compound & space group & system & functional & remark & energy of formation [eV per atom] & experiment \\
\hline
Hg$_3$Be$_2$Se$_4$Te & No. 44 & - & hybrid DFT (HSE06) & - & -0.45 & - \\
L10 AuCu & P4/mmm & - & SevenNet-l3i5 (machine-learned potential) & - & -0.05 & formation enthalpy -18 kJ/mol (at 320 K, by liquid tin solution calorimetry) \\
Ca$_2$HfNb$_3$Ir$_4$ & No. 21 & - & DFT-PBEsol & - & -0.48 & - \\
Co4Cu3 & I4/mmm & - & DFT-PBEsol & - & 0.10 & - \\
CsK$_4$LiBi$_2$ & No. 156 & - & DFT (r2SCAN) & - & -0.46 & - \\
RbAgPtF$_6$ & No. 149 & - & WC & doubtful: it includes the strain energy of another functional's geometry & -1.67 & - \\
CuAl$_2$GeO$_6$ & No. 164 & - & DFT (LDA) & doubtful: it includes the strain energy of another functional's geometry & -2.21 & - \\
Ti$_3$In$_5$ & No. 47 & - & DFT-PBEsol & - & -0.17 & - \\
Fe$_6$BP$_2$ & No. 189 & ferromagnetic configuration & hybrid DFT (HSE06) & doubtful: it includes the strain energy of another functional's geometry & -0.14 & - \\
Sc2Al3BN6 & R3 & - & RPA@r2SCAN & doubtful: it includes the strain energy of another functional's geometry & -1.40 & - \\
In$_2$B$_2$Al$_3$P$_7$ & No. 160 & - & DFT (r2SCAN) & - & -0.26 & - \\
MgHgGe2As4 & I-4 & - & DFT-PBEsol & - & -0.10 & - \\